DFT results

Calculations on cubic YCu2Lu (space group Fm-3m) with GGA-PBEsol yield an average volume per atom of 19.3 Å3/atom.
With GGA-PBE, we obtain for orthorhombic BaCoSO (space group Cmcm) (-1% (100) biaxial strain) an average volume per atom of 19.1 Å3/atom.
With GGA-PBE, we obtain for orthorhombic NbW (space group Cmmm) an average volume per atom of 16.9 Å3/atom.
Calculations on triclinic AgPbF6 (space group P-1) with GGA-PBEsol yield an average volume per atom of 16.4 Å3/atom.
In experiments on AgNbO3 (Pbcm), the volume is 12.15 Å³/atom (292 K, diffraction). Calculations on monoclinic silver niobium oxide (space group C2/m) with r²SCAN yield an average volume per atom of 16.1 Å3/atom.
With GGA-PBE, we obtain for trigonal K3Cl2Br (space group P-3m1) (+1% (0001) biaxial strain) an average volume per atom of 29.6 Å3/atom.
With PET-OMAD-S (machine-learned potential), we obtain for HfMoCN (space group P3m1) an average volume per atom of 10.7 Å3/atom.
Calculations on trigonal HgZn3S4 (space group P3m1) (-1% (10-10) biaxial strain) with Stillinger-Weber (force field) yield an average volume per atom of 20.9 Å3/atom.